Cs2GeCl6 (Fm-3m): calculated and measured properties

Formation energy. Calculations give -1.742 eV/atom with PET-MAD-S 1.6+D3(BJ) (machine-learned potential), -1.744 eV/atom with r2SCAN+rVV10, -1.685 eV/atom with DFT-LDA, -1.722 eV/atom with r2SCAN+D3(BJ)-ATM, -1.665 eV/atom with r2SCANh, -1.62 eV/atom with vdW-DF-cx, -1.651 eV/atom with r2SCAN meta-GGA, -1.605 eV/atom with rev-vdW-DF2, -1.509 eV/atom with DFT (PBEsol), -1.548 eV/atom with MACE-MPA-0 (machine-learned potential), -1.677 eV/atom with PET-MAD-S 1.6 (machine-learned potential), -1.479 eV/atom with DFT (PBE), -1.609 eV/atom with PET-OMat-S (machine-learned potential) and -1.563 eV/atom with HSEsol. In the lab it is -1451 kJ/mol, or -1.671 eV/atom (formation enthalpy, single crystal, 298 K).

Lattice constant a. Calculations give 9.84 Å with DFT-LDA, 10.16 Å with DFT (PBEsol) and 10.32 Å with r2SCAN meta-GGA. Measurements give 10.21 Å.

Volume. Calculations give 32.91 Å³/atom with DFT (PBE), 29.43 Å³/atom with rev-vdW-DF2, 29.56 Å³/atom with PET-OMAD-S (machine-learned potential), 33.02 Å³/atom with PET-OMat-S (machine-learned potential), 30.58 Å³/atom with PET-MAD-S 1.6 (machine-learned potential), 33.46 Å³/atom with MACE-MPA-0 (machine-learned potential), 30.56 Å³/atom with r2SCAN meta-GGA, 30.62 Å³/atom with r2SCANh, 29.76 Å³/atom with r2SCAN+D3(BJ)-ATM, 29.84 Å³/atom with HSEsol, 26.47 Å³/atom with DFT-LDA, 29.35 Å³/atom with PET-MAD-S 1.6+D3(BJ) (machine-learned potential), 29.37 Å³/atom with vdW-DF-cx and 29.53 Å³/atom with DFT (PBEsol). Measurements give 29.56 Å³/atom (diffraction).